Simulation summary

alpha-lead tin fluoride by r2SCAN+rVV10 => mean atomic volume 15.6 Å³ per atom
LaO6SrV2 (Fm-3m) by r2SCAN meta-GGA => ΔEf -3.17 eV atom⁻¹
BeCaO4Si (P-1) by G0W0 from r2SCAN => calculated minimum direct gap minus fundamental gap from G0W0, excluding exciton binding 0.03 eV
BF6K3 (Fm-3m) by r2SCAN+rVV10 => crystallographic density Dx 2.99 g/cc, decomposition energy (negative if stable) 297 meV/atom, cohesive energy per atom 4.30 eV atom⁻¹
LaRbSe2 (R-3m) by r2SCAN+rVV10 => calculated energy gap 2.58 eV
MnNi2S3 (P-3m1) by r2SCAN+rVV10 => maximum local magnetic moment 3.67 μ_B, spontaneous magnetization 0.00 T, abs(P(EF)) 0.0 %, E(lowest non-FM order) − E(FM) -61 meV per magnetic atom
N2RbV (I-42d) by DFT (PBE) => mean atomic volume 17.6 Å³ per atom
hexagonal diamond (carbon) by r2SCAN+D3 => mean atomic volume 5.6 Å³ per atom [experiment: volume = 5.56 Å³/atom (diffraction)]
F6FeHf (Immm) by r2SCAN+U => calculated energy gap 3.31 eV
CdMg5Ni2Sm2 (C2/m) by DFT (PBEsol) => Hubbard-I f-to-conduction-band excitation energy 5.2 eV
vanadium(III) chloride (R-3c) by r2SCAN+U+rVV10 => magnetic moment per atom 0.50 μB per atom
LiNSr (P42/mmc) by HSE06 with spin-orbit coupling => calculated energy gap 1.14 eV
Co3NaO6 (C2/m) by r2SCAN+U => crystallographic density Dx 4.32 g/cc, decomposition energy (negative if stable) 36 meV/atom
BeCuS2 (P-4m2) by r2SCAN+rVV10 => decomposition energy (negative if stable) 33 meV/atom, electronic DOS g(EF) 0.39 per eV per atom
sodium copper trifluoride (Pnma) by r2SCAN meta-GGA => mean atomic volume 11.6 Å³ per atom
NiO6SbSr2 (I4/m) by r2SCAN+U => crystallographic density Dx 6.17 g/cc, decomposition energy (negative if stable) 30 meV/atom
scandium aluminate perovskite (Pnma) by HSE06 hybrid DFT => mean atomic volume 9.2 Å³ per atom [experiment: volume = 9.30 Å³/atom (293 K, diffraction)]
CuHfKS3 (Cmcm) by r2SCAN with spin-orbit coupling => E_inv (r2SCAN, negative for inverted bands) 1.00 eV
B4FeY (Cmmm), no spin by r2SCAN meta-GGA => mean atomic volume 9.4 Å³ per atom
antifluorite sodium telluride by HSE06's gap, shifted by Allen-Heine-Cardona theory (PBEsol) and a learned potential's expansion (of a structure that only it relaxed) => calculated forbidden energy gap at a temperature of 300 K 2.55 eV
BaCl4Pd (Pbcn) by r2SCAN+rVV10 => reaction energy for Cl2 evolution 2.14 eV per molecule, first-step weight loss due to Cl2 release 18.4 %
BeCLi2O4 (I-4) by r2SCAN meta-GGA => crystallographic density Dx 2.75 g/cc, decomposition energy (negative if stable) 149 meV/atom, cohesive energy per atom 5.36 eV atom⁻¹
indium antimonide by HSE06 hybrid DFT => calculated minimum direct band gap 0.37 eV [experiment: band gap = 0.18 eV (cubic, 300 K)]
CoPPd4 (Cmcm) by r2SCAN meta-GGA => ΔEf -0.21 eV atom⁻¹